Os2BeSi [Fm-3m] / DFT-r2SCAN / volume: 12 Å³/atom
C15 Au2Bi / DFT-PBEsol / calculated band gap: 0.0 eV; vs experimental value: band gap 0 eV (a metal, no gap)
ReOsAl3Si [Amm2] / DFT-r2SCAN / volume: 14 Å³/atom
IrSn2 (C1) system at a degree of Sn richness of 0.2 / Quantum ESPRESSO (PBE, unrelaxed) / mean surface energy: 0.726 J/m² / share of the leading facets: 70.4 % / mean work function: 4.39 eV
Ba2SiSe4 [P2_1/m] / r2SCAN+rVV10 / formation energy: -1.7 eV/atom
hexagonal lanthanum tribromide / r2SCAN+rVV10 / volume: 31 Å³/atom; vs experimental value: volume 30.98 Å³/atom (diffraction)
C-doped hBN (dopants on B sites (-1,-1), (-1,-2) and N sites (-1,-2), (-1,0)) at a lattice strain of (+2, +2)% / ΔSCF with r2SCAN / triplet above the ground state: 0.995 eV
La2S3 (dilanthanum trisulfide) [Pnma] / DFT-r2SCAN / net magnetic moment: 0.0 μB/atom
inverse spinel magnesium orthostannate [Imma] / DFT-HSE06 / calculated band gap: 4.5 eV
KSrVO4 [Pnma] / DFT-r2SCAN / electron self-trapping energy: 1.00 eV / depth of the self-trapped electron's level: 2.14 eV / depth of the level of an electron self-trapped on V: 2.14 eV
20-micron film of 2H GaN doped to a level of 3.7 x 10^15 per cm³ / DFT-PBEsol / energy above the binaries: 0.0 meV per atom
CsLaRu4As4 [P4/mmm] / DFT-PBE / volume: 22 Å³/atom
SrLaSbTe [P4/mmm], face: (0 0 1) / r2SCAN+rVV10 / mean surface energy of the equilibrium shape: 0.54 J/m² / share of the equilibrium shape on its main form of face: 66 % / flatness of the equilibrium shape: 1.04 / elongation of the equilibrium shape: 1 / sphericity of the equilibrium shape: 0.81 / formation energy of a 5 nm particle: -1.553 eV per atom
YBF [P-3m1] / r2SCAN+rVV10 (remark: the magnetic order is undecided) / largest atomic moment: 0.04 μB / magnetisation: 0.04 T / size of the spin polarisation at Fermi level: 22 % / lead of parallel spins over the best other order: 3 meV per magnetic atom
Si(111) terminated with 1/3 ML each of CH3, H and I at −1.7% strain / DFT-PBEsol / grafting energy: -0.158 eV per site
Tl2Cu2SiS4 [C2/c] / r2SCAN+rVV10 / net magnetic moment: 0.0 μB/atom